When trigonal Sn13Si3 [P3m1] is calculated with PBEsol, the volume is 32 Å³ per atom.
We ran MACE-MPA-0 (machine-learned potential) on monoclinic MgGeZn2O4 [Cm] and found that its volume is 13 Å³ per atom.
When fct iron platinum is calculated with PBE, the volume is 14 Å³ per atom. In the lab, it shows a volume of 13.70 Å³/atom (diffraction).
When hexagonal W3MoSe8 [P-6m2] (-3% biaxial strain in the (0001) plane) is calculated with MACE-MPA-0+D3(BJ) (machine-learned potential), the volume is 20 Å³ per atom.
When Pb2NbSnS6 [P4/mmm] is calculated with PBE, the volume is 25 Å³ per atom.
We ran Stillinger-Weber (force field) on gallium mononitride (GaN) and found that its volume is 11 Å³ per atom. Experiment gives GaN (P63mc) a volume of 11.52 Å³/atom (diffraction).
We ran PBEsol on tetragonal MnPd2Al [I4/mmm] (remark: not the ground state) and found that its volume is 14 Å³ per atom.
When orthorhombic Hf3TiSi8 [C222] is calculated with PBE, the volume is 16 Å³ per atom.